Within DFT-PBEsol, NaBC in P6₃/mmc is found to have a volume of 9.5 Å³/atom. SrCaYAgSe4 in P2/m was studied in PET-OMAD-S (machine-learned potential), where its volume equals 25.3 Å³/atom. Within PET-OMat-S (machine-learned potential), rutile vanadium dioxide (remark: doubtful: it relaxed to a cell whose proportions differ from the given one's by over 8%) is found to have a volume of 10.3 Å³/atom. Experimentally, it has a volume of 9.77 Å³/atom (diffraction). Within DFT-r2SCAN, Sc2Cu2Bi in P4/mbm is found to have a volume of 18.9 Å³/atom. Within DFT-PBEsol, GaTi₂C in R3̄m is found to have a volume of 13.4 Å³/atom. Rh3Sn in P63/mmc was studied in DFT-PBEsol, where its volume equals 14.9 Å³/atom. PtNiFe₂ in P4/mmm was studied in DFT-PBEsol, where its volume equals 12.1 Å³/atom. Within PET-OMat-S (machine-learned potential), Al₃Nb₂ in C2/m is found to have a volume of 16.8 Å³/atom.